First-principles data

Compound; Symmetry; Method; Result; experiment
SbOF; Cc; PBE; V/N 19 A^3/atom; SbOF (Pnma): volume = 16.62 Å³/atom (diffraction)
Na2AuBi; P41212; r2SCAN+rVV10; "calculated density 5.75 g/cm^3; energy relative to competing phases 170 meV/atom; atomisation energy per atom 2.40 eV per atom; electronic density of states at the Fermi level N(EF) 0.01 per eV per atom"; -